Simulation summary

[PBE] CuTlSe₂ (space group I4̄2d, no. 122): heat of formation = -0.23 eV atom⁻¹ [measured: formation enthalpy = -98 kJ/mol (at 298 K, by electromotive force measurements)]
[SCAN] orthorhombic BeSiN2 (space group Pna21): heat of formation = -1.42 eV atom⁻¹
[PBEsol] wurtzite-stannite MgCu₂SiS₄: heat of formation = -0.74 eV atom⁻¹
[r2SCAN+rVV10] Rh₂GdSi₂ (space group I4/mmm, no. 139): heat of formation = -1.18 eV atom⁻¹
[B3LYP] Ni₂YB₂C (space group I4/mmm, no. 139): heat of formation = -0.52 eV atom⁻¹
[BEEF-vdW, with its ensemble's spread] half-Heusler SnNiTi (space group F4̄3m, no. 216): heat of formation = -0.47 eV atom⁻¹
[optB86b-vdW] Bi₂SrO₆ (space group P3̄1m, no. 162): heat of formation = -1.49 eV atom⁻¹
[r2SCAN+D4] C14 Mn₂Hf (space group P6₃/mmc, no. 194): heat of formation = -0.19 eV atom⁻¹ [measured: formation enthalpy = -60.9 kJ/mol (powder, high-temperature direct synthesis calorimetry)]